{"compound": "Au2S", "space_group": "Pn-3m", "system": "at 2 GPa", "method": "PET-MAD-S 1.6 (machine-learned potential)", "volume [Å³ per atom]": 24.1, "measured": "Au2S (Pn-3m) at ambient pressure: volume 21.09 Å³/atom (diffraction)"}
{"compound": "HfTi2CN2", "space_group": "P3m1", "method": "DFT-PBEsol", "volume [Å³ per atom]": 10.3}
{"compound": "AlP2", "space_group": "P6/mmm, no. 191", "method": "DFT (r2SCAN)", "volume [Å³ per atom]": 15.4}
{"compound": "ordered Zr0.5Ti0.5N", "space_group": "P4/mmm, no. 123", "method": "DFT (LDA)", "volume [Å³ per atom]": 10.5}
{"compound": "AgAl6", "space_group": "R-3", "method": "DFT (r2SCAN)", "volume [Å³ per atom]": 16.3}
{"compound": "InBN2", "space_group": "P-4m2, no. 115", "method": "PET-MAD-S 1.6 (machine-learned potential)", "volume [Å³ per atom]": 9.9}
{"compound": "YAlNAs", "space_group": "P3m1, no. 156", "method": "DFT-PBEsol", "volume [Å³ per atom]": 20.0}
{"compound": "pyrite-type RuSe2", "method": "vdW-DF-cx", "volume [Å³ per atom]": 18.1, "measured": "volume 17.41 Å³/atom (diffraction)"}
{"compound": "YAuGe", "space_group": "P63mc, no. 186", "method": "DFT-PBEsol", "volume [Å³ per atom]": 20.3, "measured": "volume 20.52 Å³/atom (diffraction)"}
{"compound": "Hf2CN", "space_group": "P-6m2, no. 187", "method": "DFT-PBEsol", "volume [Å³ per atom]": 11.9}
{"compound": "Ir", "system": "at 7.5 GPa", "method": "optB88-vdW", "volume [Å³ per atom]": 14.2, "measured": "Ir (Fm-3m) at ambient pressure: volume 14.15 Å³/atom (diffraction)"}
{"compound": "zinc-blende GaAs", "space_group": "F-43m", "method": "PET-OMat-S+D3(BJ) (machine-learned potential)", "volume [Å³ per atom]": 23.0, "measured": "volume 22.59 Å³/atom (diffraction)"}